First-principles data

monoclinic Nb$_{3}$Sb(PO$_{4}$)$_{6}$ [Pc, No. 7]
functional: r²SCAN
theoretical band-gap energy: 2.11 eV

monoclinic Ag$_{4}$Au$_{3}$Sn$_{2}$ [C2/m, No. 12]
functional: r²SCAN
theoretical band-gap energy: 0.00 eV

YRh3 [R-3m]
functional: r²SCAN
theoretical band-gap energy: 0.00 eV
expt.: YRh3 (phase not stated): band gap = 0 eV (a metal, no gap)

Hg3Te2S [Imm2]
functional: HSE06
theoretical band-gap energy: 0.00 eV

Na2TlCl5 [Cmcm]
functional: HSE06
theoretical band-gap energy: 2.64 eV

monoclinic C$_{6}$H$_{9}$NO$_{6}$ [Cc, No. 9]
functional: HSE06
theoretical band-gap energy: 6.69 eV

monoclinic C$_{12}$H$_{10}$FN$_{3}$O [P2$_{1}$, No. 4]
functional: HSE06
theoretical band-gap energy: 2.92 eV

monoclinic KGdGeSe$_{4}$ [P2$_{1}$, No. 4]
functional: HSE06
theoretical band-gap energy: 2.56 eV

monoclinic Cs$_{2}$LaYSe$_{4}$ [P2/m, No. 10]
functional: HSE06
theoretical band-gap energy: 2.73 eV

orthorhombic Sr$_{2}$NbN$_{3}$ [Cmc2$_{1}$, No. 36]
functional: HSE06
theoretical band-gap energy: 3.41 eV

monoclinic Sr$_{3}$Cr$_{2}$ZrO$_{9}$ [C2, No. 5]
functional: HSE06
theoretical band-gap energy: 2.44 eV

KAgZnS2 [Cmme]
functional: HSE06
theoretical band-gap energy: 2.73 eV

hexagonal ytterbium manganite [P6$_{3}$cm, No. 185]
functional: r2SCAN+U
theoretical band-gap energy: 0.78 eV
expt.: optical gap = 1.35 eV (powder, absorption edge)

tetragonal GdAg$_{2}$ [I4/mmm, No. 139]
functional: r²SCAN
theoretical band-gap energy: 0.00 eV

monoclinic KHgMnBr$_{5}$ [C2/c, No. 15]
functional: HSE06
theoretical band-gap energy: 2.55 eV

KAlCr2O8 [P-3m1]
functional: HSE06
theoretical band-gap energy: 3.64 eV